Q: What does G0W0@HSE06 give for tetragonal BiOCl [P4/nmm] (on the r2SCAN+rVV10 structure)?
A: The theoretical electronic band gap is 4.26 eV.
Experimentally, it has a band gap of 3.19 eV (indirect).

Task: estimate the PBE0 result for LuNi₂B₂C [No. 139].
Answer: stiffness matrix element C33 277 GPa, stiffness matrix element C44 67.4 GPa and stiffness matrix element C66 130 GPa
In experiments on it, the C33 is 306.8 GPa (77 K, ultrasonic phase method), the C44 is 59.7 GPa (77 K, ultrasonic phase method) and the C66 is 157.1 GPa (77 K, ultrasonic phase method).

Task: estimate the PBE0 result for langasite-type Ca₃Ga₃TaSi₂O₁₄.
Answer: clamped-ion dielectric permittivity ε(∞) 3.12

Task: estimate the evGW0 result for Na2ZnGe2S6 [Cc] (on the r2SCAN structure).
Answer: theoretical electronic band gap 4.43 eV
As measured, it has a band gap of 3.25 eV.

Task: estimate the MACE-MPA-0 (a learned potential that was trained on PBE), at its own relaxed structure and not DFT's result for rock-salt LaSe.
Answer: atomic volume 28.4 Å³ per atom
When it is measured, the volume is 27.65 Å³/atom (diffraction).

Q: What does r2SCAN+D4 give for C15 Laves phase CeIr₂?
A: The lattice parameter a is 7.561 Å.
In experiments on it, a = 7.571 Å (C15 Cu2Mg type).

Q: What does BLYP give for orthorhombic perovskite NaMnF₃?
A: The Mn spin moment is 4.16 Bohr magnetons.

Task: estimate the B3LYP result for triclinic CuWO₄.
Answer: theoretical E_g (direct) 3.66 eV